DFT results

A (100) film of Ag3Sn (about 7 Å thick) was studied in GGA-PBEsol, where its workfunction equals 4.46 eV.
A free-standing 2D crystal of In3Te2S was studied in HSE06@PBE, where its CBM depth below vacuum equals 3.55 eV.
titanium tantalum silicide (TiTaSi4) (F222, no. 22) was studied in GGA-PBE, where its atomic volume equals 14.4 Å³ per atom.
The (100) surface of YNi2B2C (I4/mmm) (5.3 Å film) was studied in GGA-PBEsol, where its surface energy equals 2.45 J m⁻².
The (001) surface plane of scheelite-type NaO4I (I41/a, no. 88) (t_film = 14.7 Å) was studied in r²SCAN, where its VBM depth below vacuum equals 8.70 eV.
Within LDA, a neutral Ge vacancy (V_Ge) in GST-124 (R-3m, no. 166) (supercell of 28 atoms) is found to have a density of states within about 0.4 eV of the Fermi energy of 0.443 states/eV per atom.
Measurements on PbSe (Fm-3m) find a longitudinal speed of sound of 3200 m/s (300 K, ultrasonic pulse-echo), a transverse speed of sound of 1750 m/s (300 K, ultrasonic pulse-echo) and a Debye temperature of 156 K (0 K). Within GGA-PBEsol, rock-salt PbSe (Fm-3m) is found to have a longitudinal wave velocity of the polycrystalline aggregate of 3.346 km s⁻¹, a transverse sound velocity v_t of the polycrystalline aggregate of 1.881 km s⁻¹ and an elastic Debye temperature θ_D of 204.3 K.
A P dopant on a Si site (P_Si) (site 4 of 4) in SiGe (Pm, no. 6) (substituted fraction x = 1/16) was studied in TPSS (remark: doubtful: it includes the strain energy of another functional's geometry), where its energy of substitution equals 0.42 eV.
A free-standing 2D crystal of WSSe (P-3m1, no. 164) (1 ML) was studied in optB88-vdW (remark: doubtful: it includes the strain energy of another functional's geometry), where its formation energy from the elements equals -0.67 eV/atom.
A neutral Mg vacancy (V_Mg) in tetragonal magnesium difluoride (supercell of 24 atoms) was studied in LDA (remark: doubtful: the moment doesn't fit the electron count, so bands are partly filled on this k-mesh), where its net spin magnetization integrated over the cell equals 1.062 μ_B and its largest on-site spin moment equals 0.167 μ_B.
Within MACE-MPA-0 (machine-learned potential), a neutral Nb vacancy (V_Nb) in niobium oxide phosphate (P4/nmm, no. 129) (28-atom supercell, referenced to the pure elements) is found to have a formation enthalpy of 16.90 eV.
Within r2SCAN+rVV10, a free-standing 2D crystal of SrPbPI (R3m, no. 160) (1 ML) (remark: doubtful) is found to have a CBM depth below vacuum of 5.00 eV.
A neutral O vacancy (V_O) (next to 2 Ge and 1 Si) in HfGe2SiO8 (Cmmm, no. 65) (supercell of 24 atoms) was studied in GGA-PBEsol, where its mean radial displacement of the defect's first coordination shell (positive outward) equals -0.014 angstrom and its maximum host-atom displacement equals 0.250 angstrom.
Measurements on MnPt3 (Pm-3m) find a volume of 14.80 Å³/atom (diffraction). Cu3Au-type MnPt3 was studied in MACE-MPA-0 (machine-learned potential), where its atomic volume equals 15.2 Å³ per atom.
The (001) surface plane of B20 rhodium monogermanide (t_film = 7.3 Å) was studied in r²SCAN, where its density of states within about 0.2 eV of the Fermi energy equals 0.562 states/eV per atom.
calcium cobalt nickel phosphide (CaCoNiP2) (I-4m2, no. 119) was studied in PET-OMat-S (machine-learned potential), where its atomic volume equals 14.2 Å³ per atom.
Within r²SCAN, Mg6Al2ScGaO12 (Pm, no. 6) (remark: doubtful: it includes the strain energy of another functional's geometry) is found to have a mixing enthalpy with respect to R3m Mg3AlGaO6 and R3m Mg3AlScO6 of -3.850 meV/atom.
When CaSnO3 (GdFeO3-type perovskite, Pnma) is measured, the bulk modulus is 163 GPa (isothermal, from high-pressure compression). Within SevenNet-0 (machine-learned potential), CaSnO3 (R-3) is found to have a K_0 of 121 GPa.
The (010) surface plane of Na2Bi2S3Te (Cm, no. 8) (t_film = 8.3 Å) was studied in GGA-PBE, where its computed E_g (direct) equals 1.733 eV.
Within GGA-PBEsol, neutral antisite Sb on the Ga sublattice (Sb_Ga) (site 1 of 3) in gallium aluminum antimonide (Ga3Al2Sb5) (Cm, no. 8) (supercell of 30 atoms) is found to have a mean radial displacement of the defect's first coordination shell (positive outward) of 0.257 angstrom and a maximum host-atom displacement of 0.279 angstrom.
The (001) surface plane of tantalum titanium carbide (Ta2TiC3) (Immm, no. 71) (t_film = 9.3 Å) was studied in GGA-PBEsol, where its density of states within about 0.2 eV of the Fermi energy equals 0.337 states/eV per atom.
Experimentally, KO3Br (R3m) has a = 6.01, c = 8.162 Å (295 K, powder X-ray diffraction). KO3Br (R3m, no. 160) was studied in r²SCAN, where its lattice parameter a equals 5.956 angstrom.
The (10-10) surface plane of titanium molybdenum nitride (TiMoN2) (P-3m1, no. 164) (t_film = 5.0 Å) was studied in GGA-PBE, where its density of states within about 0.2 eV of the Fermi energy equals 0.524 states/eV per atom.
Within revPBE, zirconium titanium nitride (ZrTi7N4) (Amm2, no. 38) (remark: doubtful: it includes the strain energy of another functional's geometry) is found to have a formation energy from the elements of -1.32 eV/atom.
Within LDA, a neutral Re vacancy in cubic ReO3 (Pm-3m) (32-atom cell, Re-rich) (remark: doubtful: it includes the strain energy of another functional's geometry) is found to have a formation enthalpy of 12.88 eV.
Within RPBE, the (11-20) surface plane of Ca2NI (R-3m, no. 166) (t_film = 5.6 Å) is found to have a computed E_g (direct) of 0.724 eV.
A neutral Bi interstitial in NiAs-type PtBi (P63/mmc) (32-atom cell) was studied in GGA-PBEsol, where its density of states within about 0.4 eV of the Fermi energy equals 0.476 states/eV per atom.
The (010) surface plane of BaNCSCl (P21/m, no. 11) (t_film = 9.3 Å) was studied in HSE06@PBE, where its computed E_gap equals 5.25 eV.
The (100) surface plane of CuBiOTe (P4/nmm, no. 129) (t_film = 6.0 Å) was studied in r²SCAN (remark: doubtful: it includes the strain energy of another functional's geometry), where its surface energy equals 0.47 J m⁻².
A Sb dopant on a Te site (Sb_Te) (next to 3 Cd and 1 Hg) in cadmium mercury telluride (CdHgTe2) (R3m, no. 160) (substituted fraction x = 1/14) was studied in GGA-PBE, where its lattice parameter a equals 4.694 angstrom, its unit cell dimension c equals 23.00 angstrom, its average nearest-neighbor distance at the 4-coordinate dopant site equals 2.787 angstrom and its ΔV_atom/V_atom equals -0.499 %.
Within GGA-PBE, neutral antisite Ge on the Sn sublattice (Ge_Sn) in SnGeSiN4 (Cm, no. 8) (28-atom supercell, referenced to the pure elements) is found to have a formation enthalpy of -0.90 eV.
Within GGA-PBE, a neutral Ti vacancy (V_Ti) in titania (Pnma, no. 62) (supercell of 24 atoms) is found to have a net spin magnetization integrated over the cell of 2 μ_B and a largest on-site spin moment of 0.693 μ_B.